delafossite PdCoO2 (#166), -4.5% uniaxial strain along [1-100] by CHGNet 0.3.0 (machine-learned potential) => strain energy 6.710 meV per atom, uniaxial tensile stress (negative in compression) -4.598 GPa
rosiaite (PbSb2O6), +2.4% biaxial strain in the (10-10) plane by rev-vdW-DF2 => directionally averaged hole effective mass (harmonic mean) 0.710 mₑ, strain energy 7.720 meV per atom, mean biaxial stress (tension positive) 3.162 GPa
Y2ScInN4 (#10), -1.5% biaxial strain in the (010) plane, other dimensions held by PBEsol (remark: without LO-TO splitting) => ω_max(Γ) 594 cm^-1
TiTaSi4 (#38) by PBEsol => a-axis length 3.578 Å, b 3.534 Å, c-axis length 13.58 Å, theoretical density 6.596 g/cm3, mean NN distance 2.506 Å
GeSi2O6 (C222), +1.6% uniaxial strain along [001] by PBE+D3(BJ) => theoretical Eg^dir 4.544 eV
Y2GeSiO7 (#6) by MACE-MPA-0 (machine-learned potential) => Hill-averaged shear modulus GH 53.13 GPa, VRH Young's modulus 135.6 GPa
AlBN2 (Cm), +1.6% biaxial strain in the (100) plane, other dimensions held by HSE06@PBE => theoretical Eg^dir 4.697 eV
BN (P-6m2), at 1.5 GPa by GFN1-xTB (tight binding) => lowest zone-center optical phonon frequency (negative if imaginary) 21.89 cm^-1
ZrPdSi2 (Pmn21) by PBE => DOS near EF (about ±0.2 eV) 0.285 states/eV per atom
SrCuSb (#194), +1% uniaxial strain along [0001] by revPBE => V/N 27.7 Å³ per atom
Ge2PBr, two-dimensional structure, -1.2% uniaxial strain along a shortest lattice vector by PBE => strain energy 0.950 meV per atom, in-plane uniaxial stress (+ tensile, − compressive) -1.159 N/m
La2PbSnO6 (#148), on the lattice of La2PbTiO6 by PBEsol => low-frequency dielectric constant 32.7
cubic perovskite SrTaO3 by r2SCAN => V/N 13.2 Å³ per atom
HfZrSi2O8 (P2) by PBE => average electron effective mass 1.63 mₑ
V2CN (#123), -2.4% biaxial strain in the (110) plane by PBE (remark: without LO-TO splitting) => ω_max(Γ) 664 cm^-1
ZrOSe (#129) by PBE => theoretical Eg^dir 0.601 eV
Ru2Co2Cu3Al7 (#99), at 9 GPa by PBE => volumetric change -5.157 %
Sr2CP2Cl2 (#12) by PBE => heat of formation -1.19 eV atom⁻¹
ZrTi3Se8 (#65) by PBE => lowest zone-center optical phonon frequency (negative if imaginary) 28.84 cm^-1
PtCuAl3 (P3m1), -1% biaxial strain in the (0001) plane by PBE => theoretical band gap 0.00 eV
ZrSi5C6 (P3m1) by LDA => theoretical band gap 0.88 eV
Li6BiSbO8 (#3) by PBEsol => V/N 9.9 Å³ per atom
VNb2N3 (#71) by LAK => net magnetic moment μ 0.27 μ_B/atom
NaAgSc2Te2Se2 (#123), +5.4% shear strain between [110] and [001] by PET-OMat-S (machine-learned potential) => strain energy 3.899 meV per atom, τ_shear 0.953 GPa
Tl2Y2S3O (#6), +2% biaxial strain in the (001) plane, other dimensions held by HSE06@PBE => theoretical band gap 2.01 eV
Ga8Se5S3 (Pm) by LDA (remark: doubtful: it includes the strain energy of another functional's geometry) => heat of formation -0.65 eV atom⁻¹
GeSiO4 (#173), at 12 GPa by PBE => theoretical Eg^dir 4.709 eV
LaAgO2 (#166) by PBEsol => directionally averaged hole effective mass (harmonic mean) 1.257 mₑ
RuMoN2 (#166) by optB88-vdW => heat of formation -0.07 eV atom⁻¹
zinc-blende SiGe (F-43m), -0.75% biaxial strain in the (001) plane by PBEsol => strain energy 1.181 meV per atom, mean biaxial stress (tension positive) -1.153 GPa
PbAlS2F (#123) by LDA => compression modulus 98 GPa
NiCu2Zn (#123), -3% uniaxial strain along [001] by PET-OMAD-S (machine-learned potential) => V/N 11.3 Å³ per atom [experiment: unstrained NiCu2Zn (P4/mmm): volume 12.01 Å³/atom (diffraction)]